DFT results

## Zn₄Mg₁₂Te₁₅I (space group R3m)
LDA+U results
remark: doubtful
largest local magnetic moment (spin contribution): 0.000 Bohr magnetons

## Sb2SeTe2 (space group R3m), sheet, 3 layers
r2SCAN+D4 results
remark: doubtful
electron affinity: 5.16 eV

## Ag₂Na₂SeTe (space group P4mm)
DFT-LDA results
cell volume per atom: 21.9 A^3/atom

## Sn₂ZnMgO₆ (space group R3)
MACE-MPA-0 (machine-learned potential) results
G_VRH: 63.42 GPa
Young's modulus E in the Hill approximation: 166.2 GPa
Γ-point frequency of the computational cell's topmost phonon branch: 640.3 cm^-1
enthalpy of mixing ΔH_mix from the R32 end members ZnSnO₃ and MgSnO₃: -3.707 meV per atom
ν (Hill average): 0.310
longitudinal wave speed cL in a polycrystal: 6.212 km/s

## CsSnI2Cl (space group P4/mmm)
GGA-PBEsol results
formation energy from the elements: -1.22 eV/atom

## Ge₃As₄ (space group P31c), C_As defect (site 2 of 4), on 1 of 16 sublattice sites
GGA-PBEsol results
cell parameter a: 10.25 Å
cell parameter along the c axis: 7.335 Å
mean distance between the dopant and its 3 nearest neighbours: 1.924 Å
atomic volume change ΔΩ/Ω0: -1.872 %

## BiSeI(010) slab (space group Pnma), d_slab = 4.2 Å
HSE results
electron affinity: 3.79 eV
experiment: BiSeI (Pnma): electron affinity 4.1 eV (film, UPS ionisation energy minus the measured optical gap)

## SnPbS2 (space group P4/mmm)
PET-OMat-S (machine-learned potential) results
cell volume per atom: 26.1 A^3/atom

## ordered AlAs₀.₂₅P₀.₇₅ (space group P4̄3m)
GFN1-xTB (tight binding) results
bulk modulus: 70 GPa

## stishovite (SiO2) (space group P42/mnm), (110) surface, 5.9 Å film
GGA-PBEsol results
electron affinity: 4.12 eV
experiment: SiO2 (phase not stated): electron affinity 0.9 eV

## ordered Cd₀.₄Zn₀.₆Te (space group I4̄m2)
SevenNet-l3i5 (machine-learned potential) results
bulk modulus: 40 GPa

## WSiC₂(112̄0) slab (space group P3m1), d_slab = 7.7 Å
GGA-PBE results
density of states within about 0.2 eV of the Fermi energy: 0.357 states/eV per atom